* Ti2GeC MAX phase [P63/mmc]: r2SCANh ΔH_f -0.90 eV atom⁻¹
* SmCdTl [P63/mmc]: r²SCAN ΔH_f -0.41 eV atom⁻¹
* Heusler GaVNi2: r2SCAN0 ΔH_f -0.47 eV atom⁻¹
* spinel Cr2FeS4 [Fd-3m]: r²SCAN ΔH_f -0.94 eV atom⁻¹ [experiment: formation enthalpy = -488 kJ/mol (at 298 K, by galvanic cell measurements)]